Calculations on γ-TaON with DFT-HSE06 yield a calculated band gap of 3.41 eV. In the lab, it shows a band gap of 2.03 eV (powder, optical).
Calculations on Sc₂InCl₂F₅ (space group P4/mmm, #123) with r²SCAN+rVV10 yield a calculated band gap of 3.37 eV.
With r²SCAN0, we obtain for Li₂BeF₄ (space group Pbam, #55) a calculated band gap of 12.70 eV.
Calculations on CoF₃ (space group Pnma, #62) with r²SCAN+U yield a calculated band gap of 2.36 eV.
Calculations on LiCl (space group P6₃/mmc, #194) with DFT-PBE yield a calculated band gap of 5.58 eV. In experiments on LiCl (NaCl structure, Fm-3m), the band gap is 9.5 eV (approximate value).
With DFT-HSE06, we obtain for Cs₂KAlAs₂ (space group Pccm, #49) a calculated band gap of 1.53 eV.
With DFT-PBE, we obtain for LiSr2Be2N3 (space group C2/c) a calculated band gap of 1.25 eV.
Calculations on CsLi₂Sn₂Ge₂ (space group R3̄m, #166) with DFT-r2SCAN yield a calculated band gap of 0.00 eV.
Calculations on ReSeS (space group F-43m) with DD-r²SCANH with spin-orbit coupling yield a calculated band gap of 0.95 eV. In the lab, ReSeS (alloy, P-1) shows an optical gap of 1.39 eV (exciton peak in optical absorption).
With DFT-r2SCAN, we obtain for LaMnFeS4 (space group P4/nbm) a calculated band gap of 1.36 eV.
Calculations on WNiSi (space group Cmcm, #63) with DFT-HSE06 yield a calculated band gap of 0.00 eV.
Calculations on TlAg(NO₂)₂ (space group P1, #1) with DFT-r2SCAN yield a calculated band gap of 1.64 eV.